First-principles data

compound, space group, system, method, volume [Å³/atom], measured
rhombohedral platinum gold arsenide Pt3AuAs8, R-3, -, PET-MAD-S 1.6 (machine-learned potential), 19, -
trigonal lithium hexafluorozirconate, -, -, PBEsol, 11, volume = 11.09 Å³/atom (diffraction)
V4CoNi3Si4, Pmm2, at 6 GPa, HSE06, 13, -
monoclinic As2Ni8P, C2/m, -, r2SCAN+rVV10, 11, -